- NbO (Pm-3m, no. 221), (110)-plane biaxial strain: +1%: hybrid DFT (HSE06) calculated energy band gap 0.00 eV; vs expt.: unstrained NbO (NaCl type, Pm-3m): band gap = 0 eV (a metal, no gap)
- TaCoIr2 (I-4m2, no. 119): MACE-MPA-0 (machine-learned potential) lowest q = 0 optical phonon frequency ν_opt (minus sign if imaginary) 101.1 cm-1
- BiSe (Fm-3m, no. 225): DFT (r2SCAN) (remark: without LO-TO splitting) maximum zone-center phonon frequency (no LO-TO splitting) 98 cm-1; vs expt.: BiSe (P-3m1): highest zone-centre phonon = 156 cm⁻¹ (single crystal, Raman at room temperature)
- KTlLi3I5 (Cm, no. 8): hybrid DFT (HSE06) mean bond length at the K site for 7-fold coordination 3.628 Å, mean bond length at the Tl site for 7-fold coordination 3.626 Å
- InNbCu4 (F-43m): PBEsol+SOC (remark: doubtful: a missing or small moment may come from starting with too little spin, or none) N(E) within ~0.2 eV of EF 1.207 states/eV per atom, largest on-site spin moment 0.003 μ_B
- MgScPtCu (F-43m, no. 216): hybrid DFT (HSE06) lowest q = 0 optical phonon frequency ν_opt (minus sign if imaginary) 87.14 cm-1
- BaCrNiAs2 (I-4m2, no. 119), biaxially strained by +3.6% in the (100) plane, cell otherwise fixed: DFT (PBEsol) N(E) within ~0.2 eV of EF 0.552 states/eV per atom, degree of spin polarisation around EF 71.02 %, largest on-site spin moment 2.215 μ_B, strain energy 25.12 meV/atom, mean in-plane stress σ∥ (positive = tensile) 5.165 GPa
- InGa5Sb6 (P3m1, no. 156), (10-10)-plane biaxial strain: -2%: DFT (r2SCAN) (remark: without LO-TO splitting) maximum zone-center phonon frequency (no LO-TO splitting) 228 cm-1
- Ga7AlS8 (P3m1), -1% uniaxial strain along [11-20]: PET-MAD-S 1.6+D3(BJ) (machine-learned potential) strain energy 0.694 meV/atom, applied uniaxial stress (σ > 0 for tension) -1.087 GPa
- Bi2Te2S (C2/m, no. 12): rVV10 calculated energy band gap 0.16 eV; vs expt.: Bi2Te2S (R-3m): band gap = 0.22 eV (polycrystal, from the Seebeck coefficient against temperature)
- Hf6CNO (P312, no. 149): WC N(E) within ~0.4 eV of EF 0.692 states/eV per atom
- Ga3Al2N5 (I-4m2), at 4 GPa: PET-OMAD-S (machine-learned potential) direction-averaged lattice contribution to the thermal conductivity at 300 K 99.27 W/(m K), κL perpendicular to c at 300 K 118.7 W/(m K), lattice thermal conductivity (κxx + κyy + κzz)/3 at 300 K with one isotope per element 107.4 W/(m K); vs expt.: Al0.4Ga0.6N (alloy, P63mc): thermal conductivity = 25 W/(m K) (300 K, 0.7 um thick HVPE film on sapphire, 3-omega)
- HfPtNiZn (Imm2): hybrid DFT (HSE06) N(E) within ~0.4 eV of EF 0.453 states/eV per atom
- BeCu2SnTe4 (I-4, no. 82), -2.4% strain along the [100] axis, no transverse cell relaxation: HISS calculated energy band gap 1.16 eV
- ordered Ga0.5Al0.5N (R3m, no. 160), (0001)-plane biaxial strain: +2.4%: optB88-vdW strain energy 17.07 meV/atom, mean in-plane stress σ∥ (positive = tensile) 9.914 GPa
- AgZrZn2 (P4/mmm, no. 123): DFT (r2SCAN) lowest q = 0 optical phonon frequency ν_opt (minus sign if imaginary) 112.0 cm-1